Calculated properties

According to GGA-PBE, ErFeIn$_3$Al (space group P$\bar{1}$, triclinic) has an energy of formation of -0.07 eV/atom. According to GFN1-xTB (tight binding), BP (space group P-6m2) has a volume of 11.0 Å³/atom. Experiment gives BP (F-43m) a volume of 11.68 Å³/atom (diffraction). At the GGA-PBEsol level, ordered Cd$_{0.5}$Zn$_{0.5}$Te (space group P3m1, trigonal) (-0.8% uniaxial deformation along [1$\bar{1}$00]) shows a lattice constant a of 4.399 Å, a lattice constant c of 7.335 Å, a density of 5.815 g/cm³, a mean distance to the nearest neighbour of 2.676 Å, a shortest distance from Cd to its first shell of neighbours of 2.770 Å and a longest distance from Cd to its first shell of neighbours of 2.799 Å. According to PBE0, ordered Sn$_{0.75}$Si$_{0.25}$O$_2$ (space group Cmmm, orthorhombic) has a theoretical smallest direct gap of 3.830 eV. At the GGA-PBEsol level, PbBr$_2$ (space group P4$_2$/mnm, tetragonal) shows a volume of 37.4 Å³/atom. When PbBr2 (Pnma) is measured, the volume is 30.34 Å³/atom (diffraction). According to GGA-PBE, NiPtGeSi (space group Pm, monoclinic) has a volume of 14.7 Å³/atom. According to GGA-PBEsol, zinc-blende BeS (space group F-43m) (-1.5% uniaxial strain along [001]) has an energy relative to the unstrained cell of 1.215 meV/atom and a uniaxial stress, positive in tension of -1.786 GPa. According to PET-OMAD-S (machine-learned potential), Ta2MoN3 (space group P-6m2) (at 4 GPa) has a volume of 10.3 Å³/atom. According to LDA, NaICl$_2$ (space group R$\bar{3}$m, rhombohedral) (remark: without LO-TO splitting) has a top optical phonon of 263 cm-1. At the GGA-PBE level, Zn2SeTe (space group P3m1) shows an energy of formation of -0.55 eV/atom. According to MACE-MPA-0+D3(BJ) (machine-learned potential), In$_4$TeSe$_2$S (space group R3m, rhombohedral) (remark: without LO-TO splitting) has a top optical phonon of 251 cm-1. According to GGA-PBEsol, ordered In$_{0.25}$Ga$_{0.75}$N (space group P3m1, trigonal) has a volume of 12.3 Å³/atom.